Simulation summary

[r²SCAN] L12 LuGa3: atomic volume = 18.0 Å3/atom; vs observed: volume = 18.11 Å³/atom (diffraction)
[PBEsol] tetragonal ordered Zr0.75Ti0.25O2 [I-42m], -1% biaxial strain in the (110) plane: atomic volume = 10.9 Å3/atom
[rVV10] RuBN2 [P-6m2]: atomic volume = 12.2 Å3/atom
[GFN1-xTB (tight binding)] tetragonal Co1 Ni1 Si4 [P4/mmm], +2% biaxial strain in the (001) plane: atomic volume = 14.4 Å3/atom
[PET-OMat-S (machine-learned potential)] orthorhombic Co11 Rh1 [Pmm2], at 5 GPa: atomic volume = 10.5 Å3/atom
[PBEsol] rhombohedral Ag1 Cl2 Cu1 [R-3m]: atomic volume = 17.7 Å3/atom
[SevenNet-l3i5 (machine-learned potential)] Sr2SnPbO6 [P4/mmm]: atomic volume = 14.9 Å3/atom
[PBEsol] monoclinic ordered Sn0.1Ge0.6Si0.3 [Cm], -1.2% uniaxial strain along [100]: atomic volume = 22.7 Å3/atom
[PET-OMAD-S (machine-learned potential)] GaAl3O6 [R3], +2% uniaxial strain along [11-20]: atomic volume = 8.9 Å3/atom
[LDA] ZrO2 [P42/nmc]: atomic volume = 10.8 Å3/atom; vs observed: volume = 11.13 Å³/atom (diffraction)
[r²SCAN+rVV10] Al2PAs [P-4m2], +2% uniaxial strain along [110]: atomic volume = 21.7 Å3/atom
[MACE-MPA-0 (machine-learned potential)] tetragonal Al1 Cu1 Pt2 [P4/mmm], +3% uniaxial strain along [110]: atomic volume = 14.2 Å3/atom